Computed values

Task: estimate the PET-MAD-S 1.6 (machine-learned potential) result for the hexagonal Ba2Ag2PBi (11-20) surface (P-6m2, no. 187) (7.1 Å film).
Answer: surface energy 0.69 J/m2

Task: estimate the r2SCAN result for tetragonal Si7C (P-4m2, no. 115).
Answer: density of states within about 0.4 eV of the Fermi level 0.045 states/eV per atom

Task: estimate the PET-OMAD-S (machine-learned potential) result for cubic Nb3Ta (Fm-3m, no. 225).
Answer: shear modulus (Hill average) 20.84 GPa, Young's modulus (Hill average) 59.81 GPa, highest zone-centre vibration of the computed cell 206.1 cm⁻¹ and energy of mixing from Ta and Nb in the Im-3m structure 4.155 meV/atom

In experiments on ZnSe (P63mc), the band gap is 2.8 eV (wurtzite).
Task: estimate the HSE06@PBE result for wurtzite ZnSe (P63mc).
Answer: calculated widest gap near the Fermi level 2.287 eV and calculated gap between filled and empty levels 2.287 eV

Q: What does EAM (force field) give for Co2Cu (I4/mmm)?
A: The volume is 11.4 Å³/atom.

Q: What does BLYP give for the cubic Rh2LiAs (110) surface (Fm-3m, no. 225) (8.3 Å film)?
A: The density of states within about 0.2 eV of the Fermi level is 0.617 states/eV per atom.

Q: What does rSCAN give for a nitrogen substitutional on oxygen (N_O) (site 2 of 4) in monoclinic HfSi3O8 (P2/m, no. 10) (12.5% N)?
A: The net spin moment of the cell is 1 μB and the largest spin moment on one atom is 0.550 μB.

Task: estimate the PBEsol result for ReSSe (P-3m1).
Answer: density of states within about 0.2 eV of the Fermi level 0.544 states/eV per atom

Q: What does PBE give for the monoclinic ZnMg2Si3N6 (010) surface (Cm, no. 8) (13.8 Å film)?
A: The electron affinity is 3.34 eV.

In experiments on Cu2P2O7 (C2/m), the volume is 10.91 Å³/atom (diffraction).
Q: What does PBE give for beta-Cu2P2O7 (C2/m, no. 12)?
A: The volume is 11.8 Å³/atom.

Task: estimate the PBE+D3(BJ) result for W4S7Se (Cm).
Answer: lattice constant a 25.07 Å, lattice constant b 3.169 Å and lattice constant c 5.486 Å

Q: What does LDA give for a chlorine substitutional on selenium (Cl_Se) in monoclinic Re2S3Se (Pm, no. 6) (1 in 4)?
A: The density of states within about 0.4 eV of the Fermi level is 0.341 states/eV per atom.

Q: What does LDA (VWN) give for InGaAl2Sb4 (Cm)?
A: The calculated gap between filled and empty levels is 0.193 eV.

Q: What does PBE give for a neutral vacant nitrogen site (Va_N) (site 3 of 5) in monoclinic InAlSc3N5 (Cm, no. 8) (30-atom cell, from the pure elements)?
A: The defect formation energy is 2.66 eV.

Task: estimate the PBEsol result for a (001)-cut slab of MoW2 (about 14 Å thick).
Answer: work function 4.24 eV

Q: What does r2SCAN give for rhombohedral Rb2O6IBr (R3m, no. 160)?
A: The density is 4.260 g/cm³, the mean distance to the nearest neighbour is 2.006 Å, the lattice constant a is 6.318 Å, the lattice constant c is 16.02 Å, the mean distance from Br to its 3 nearest neighbours is 1.670 Å and the mean distance from I to its 3 nearest neighbours is 1.809 Å.